Simulation summary

Mg<sub>3</sub>CdZn<sub>2</sub>O<sub>6</sub> [Cm, No. 8] was studied in GGA-PBEsol (remark: doubtful: the differences between the cells may be largely numerical noise or rounding), where its hole mass (harmonic mean over directions) equals 0.943 m_e.
Within GGA-PBEsol, a sheet of MoS2 (-1.2% biaxial strain in its plane) (remark: without LO-TO splitting) is found to have a highest zone-center phonon of 477 cm⁻¹.
AgGaSeTe [Cc, No. 9] ((001) biaxial strain, ε = +1.2%) was studied in PW91 (remark: doubtful: the gap is so narrow that the bands may be inverted), where its hole mass (harmonic mean over directions) equals 0.085 m_e.
Within GFN1-xTB (tight binding), SnC8Si [Cm] is found to have a volume of 7.9 Å³ per atom.
Within PET-OMat-S (machine-learned potential), ordered LiCaAs<sub>0.5</sub>Sb<sub>0.5</sub> [P4mm, No. 99] is found to have a volume of 30.4 Å³ per atom.
Within GGA-PBE, ordered Ge<sub>0.5</sub>Si<sub>0.5</sub>O<sub>2</sub> [F-43m, No. 216] is found to have a volume of 19.6 Å³ per atom.
ZrMoN2 [P-6m2] (+2% biaxial strain in the (10-10) plane, other dimensions held) was studied in r²SCAN (remark: doubtful), where its mean Fermi velocity equals 2.403 10⁵ m/s.
Within DFT-LDA, MnFe<sub>3</sub> [P4/mmm, No. 123] ((110) biaxial strain, ε = -2%) is found to have a magnetic moment of 1.77 μB per atom.
Within PBE+D3(BJ), α-Bi<sub>2</sub>SeO<sub>5</sub> (+0.5% strain applied along the [001] axis) is found to have a volume of 16.1 Å³ per atom. As measured, unstrained Bi2SeO5 (Aem2) has a volume of 15.91 Å³/atom (293 K, diffraction).
CuAsPCl [P3m1, No. 156] was studied in PBE+D3(BJ), where its elastic constant C33 equals 57.52 GPa, its elastic constant C44 equals 13.59 GPa and its Poisson's ratio (Hill average) equals 0.334.
Within GGA-PBE, Nb<sub>3</sub>TiO<sub>8</sub> [Cmmm, No. 65] (-1.5% strain applied along the [010] axis) is found to have a longest distance from Ti to its first shell of neighbours of 2.043 Å and a mean transverse strain of 0.334 %.
CaCu2O4 [I41/a] (-3% biaxial strain in the (001) plane) was studied in MACE-MPA-0 (machine-learned potential), where its energy relative to the unstrained cell equals 13.15 meV/atom and its mean in-plane stress, positive in tension equals -6.526 GPa.
Within PET-OMat-S (machine-learned potential), Ni<sub>2</sub>HgSi [P4/mmm, No. 123] (P = 8 GPa) (remark: without LO-TO splitting) is found to have a highest zone-center phonon of 342 cm⁻¹.
BaMnAsBi [I-4m2] (on the lattice of BaMnSbBi) was studied in r²SCAN, where its magnetic moment equals 0.00 μB per atom.
Within r²SCAN, NiAs-type CrTe (FM ordering) is found to have a formation energy of -0.39 eV per atom.
Within GGA-PBE, ordered YSc<sub>0.5</sub>In<sub>0.5</sub>N<sub>2</sub> [Cmme, No. 67] is found to have a hole mass (harmonic mean over directions) of 0.385 m_e and an energy relative to the I-4m2 order of -1.893 meV/atom.